Calculated properties

KCu$_{3}$Cd(CN)$_{6}$ [P312, #149]; DFT (r2SCAN); volume: 18.7 Å³/atom
CaNi$_{3}$Sn$_{2}$ [P-62m, #189]; DFT (r2SCAN); volume: 17.6 Å³/atom
ScRuZn$_{2}$ [Fm-3m, #225]; DFT (r2SCAN); volume: 15.1 Å³/atom
CrHfTaO$_{6}$ [P4$_{2}$nm, #102]; DFT-PBE; volume: 11.7 Å³/atom
Pb2HgWO6 [C2]; DFT (r2SCAN); volume: 16.2 Å³/atom
Na$_{5}$NpO$_{6}$ [C2/m, #12]; DFT (r2SCAN); volume: 12.8 Å³/atom; vs experiment: volume = 13.07 Å³/atom (298 K, diffraction)
cesium tetrafluoroberyllate [Fd-3m, #227]; DFT-PBE; volume: 20.3 Å³/atom
D022 VPt$_{3}$ [I4/mmm, #139]; DFT-PBE; volume: 15.0 Å³/atom; vs experiment: volume = 14.36 Å³/atom (diffraction)
ZnMn$_{4}$O$_{5}$ [I-4m2, #119]; r2SCAN+U; volume: 12.9 Å³/atom
tantalum metal [Pm-3n, #223]; DFT (r2SCAN); volume: 18.5 Å³/atom; vs experiment: Ta (P-421m): volume = 18.44 Å³/atom (295 K, diffraction)
Na$_{7}$NbSiS$_{8}$ [P-4, #81]; DFT (r2SCAN); volume: 23.2 Å³/atom
PrCr$_{2}$B$_{6}$ [Immm, #71]; DFT-PBE; volume: 9.5 Å³/atom
LaCuPdO$_{4}$ [C2/c, #15]; DFT-PBE; volume: 12.8 Å³/atom
BaAg$_{5}$ [P6/mmm, #191]; r2SCAN+rVV10; volume: 22.1 Å³/atom; vs experiment: volume = 22.42 Å³/atom (diffraction)
Ac$_{2}$NiMnO$_{6}$ [R-3, #148]; r2SCAN+U; volume: 12.2 Å³/atom
Zr$_{2}$RuPtSb$_{2}$ [Pmc2$_{1}$, #26]; DFT (r2SCAN); volume: 19.4 Å³/atom